First-principles data

tetragonal PbTiO3 in P4mm was studied in optB86b-vdW, where its ΔE$_{f}$ equals -2.50 eV atom⁻¹. In the lab, it shows a formation enthalpy of -286.5 kcal/mol (distorted CaTiO3 type, 298 K).

2H-molybdenum(IV) selenide was studied in r2SCAN+rVV10, where its binding energy per atom relative to free atoms equals 4.56 eV atom⁻¹. Experiment gives it a cohesive energy of 4.55 eV per atom (heats of formation).

Within rVV10, Cu2ZnSnS4 in I-4 is found to have a mean atomic volume of 20.7 A^3/atom. As measured, Cu2ZnSnS4 (I-4) has a volume of 20.02 Å³/atom (293 K, diffraction).

orthorhombic silver(I) sulfate in Fddd was studied in r2SCAN0, where its computed VBM–CBM gap equals 4.23 eV. When it is measured, the band gap is 3.86 eV (orthorhombic, powder, 300 K, UV-vis-NIR diffuse reflectance).

ruthenium metal (Ru) was studied in r2SCAN+D4, where its mean atomic volume equals 13.4 A^3/atom. Experimentally, it has a volume of 13.55 Å³/atom (diffraction).

L12 ZrRh$_{3}$ was studied in MS2, where its P-wave velocity equals 6.12 km s⁻¹, its transverse speed of sound equals 3.46 km s⁻¹ and its θ$_{D}$ equals 462 K. Experimentally, it has a Debye temperature of 436 K (calorimetric).

1T-ZrS2 in P-3m1 was studied in HSE06+D3, where its computed VBM–CBM gap equals 1.38 eV. As measured, it has a band gap of 1.7 eV.

Within DFT-r2SCAN, copper diphosphide (CuP$_{2}$) in P2$_{1}$/c is found to have a mean atomic volume of 16.0 A^3/atom. In the lab, it shows a volume of 16.14 Å³/atom (diffraction).

spinel iron(II) orthogermanate was studied in DFT-PBE, where its ΔE$_{f}$ equals -1.23 eV atom⁻¹.

sulvanite Cu$_{3}$VS$_{4}$ in P$\bar{4}$3m was studied in AM05 (remark: without LO-TO splitting), where its highest Γ-point phonon frequency equals 453 cm^-1.

Within BLYP, cubic Sc2O3 in Ia-3 is found to have a cell length a of 9.974 Å. When Sc2O3 (Ia-3) is measured, a = 9.81 Å (body-centred cubic).

Within vdW-DF-cx, TlAgSe$_{2}$ in P$\bar{3}$1m is found to have a magnetic moment per atom of 0.00 μ_B/atom.

Ti4O7 in P-1 was studied in r2SCAN0, where its computed VBM–CBM gap equals 2.66 eV. In the lab, Ti4O7 (phase not stated) shows an optical gap of 0.25 eV (low-temperature phase, absorption onset near 5 um, optical absorption onset).

Within r2SCAN0, elpasolite cesium sodium iron chloride is found to have a site-resolved spin magnetic moment of Fe of 4.21 Bohr magnetons. Measurements on it find an ordered moment of 3.4 μB (for Fe, 1.5 K, neutron powder diffraction).

stage-1 rubidium graphite was studied in DFT-PBEsol, where its cell length a equals 4.954 Å, its lattice parameter b equals 8.581 Å and its lattice constant c equals 22.267 Å. Experimentally, it has a = 4.926, b = 8.532, c = 22.471 Å (X-ray diffraction, on the paper's own axes).

Eu3In2P4 in Pnnm was studied in revPBE+D3, where its site-resolved spin magnetic moment of Eu equals 6.71 Bohr magnetons.

spherocobaltite (cobalt(II) carbonate) was studied in rev-vdW-DF2, where its single-crystal elastic constant C33 equals 154 GPa, its single-crystal elastic constant C44 equals 50.7 GPa and its single-crystal elastic constant C66 equals 65.6 GPa.

Within RPA, Cr5Ge3 in I4/mcm (on the r2SCAN structure) is found to have a binding energy per atom relative to free atoms of 3.68 eV atom⁻¹.

Within r2SCANh, Ba$_{3}$Ho$_{2}$P$_{4}$S$_{16}$ in Pbcn (remark: 4f levels left out) is found to have a computed direct band gap of 3.41 eV.

Within DFT-PBE, rock-salt NaCl in Fm-3m is found to have an aggregate shear modulus of 14.3 GPa, a polycrystalline Young's modulus E of 35.7 GPa, a Poisson coefficient ν in the isotropic approximation of 0.249, a single-crystal elastic constant C11 of 47.3 GPa, a single-crystal elastic constant C12 of 11.9 GPa and a single-crystal elastic constant C13 of 11.9 GPa. When it is measured, the shear modulus is 14.7 GPa, the Young's modulus is 38 GPa (polycrystal, 298 K), the Poisson's ratio is 0.256 (300 K, isotropic aggregate average, from elastic constants), the C11 is 48.7 GPa (halite, single crystal) and the C12 is 12.7 GPa (single crystal, 298 K, adiabatic).

Bi$_{4}$O$_{3}$(BO$_{3}$)$_{2}$ in P2$_{1}$/c was studied in revPBE+D3, where its cell length a equals 11.232 Å, its lattice parameter b equals 6.552 Å, its lattice constant c equals 11.157 Å and its lattice parameter β equals 90.26 deg.

C16 Zr2Ni in I4/mcm was studied in PBE+D3, where its P-wave velocity equals 4.62 km s⁻¹, its transverse speed of sound equals 1.80 km s⁻¹ and its θ$_{D}$ equals 229 K. Measurements on it find a longitudinal speed of sound of 4.3 km/s (tetragonal CuAl2-type, 300 K, ultrasonic sound velocity), a transverse speed of sound of 1.801 km/s (tetragonal CuAl2-type, 300 K, ultrasonic sound velocity) and a Debye temperature of 216 K (CuAl2 type).

Within HSEsol, Pd$_{2}$Ga in Pnma is found to have a cell length a of 5.496 Å, a lattice parameter b of 4.019 Å and a lattice constant c of 7.707 Å. When Pd2Ga (Pnma) is measured, a = 5.493, b = 4.064, c = 7.814 Å (diffraction, on the paper's own axes).

Within BEEF-vdW, rock-salt RbF in Fm-3m is found to have a bulk modulus K of 22 GPa. In experiments on it, the bulk modulus is 27.1 GPa (NaCl structure).